DFT results

CrO₇SrV₂ (Pmmn, #59) by PBE+U -> highest spin magnetic moment among all atomic sites 2.180 Bohr magnetons
Sr2MoCrO6 (P-1) by r2SCAN -> highest spin magnetic moment among all atomic sites 2.650 Bohr magnetons
CuMnO2 (P-1) by LDA -> highest spin magnetic moment among all atomic sites 3.338 Bohr magnetons [experimental value: ordered moment 3.05 μB (triclinic, magnetically ordered, powder, for Mn, earlier neutron diffraction)]
As₂CuO₈Zn₂ (P-1, #2), (010) biaxial strain, ε = +2.25% by PBE+U -> highest spin magnetic moment among all atomic sites 0.693 Bohr magnetons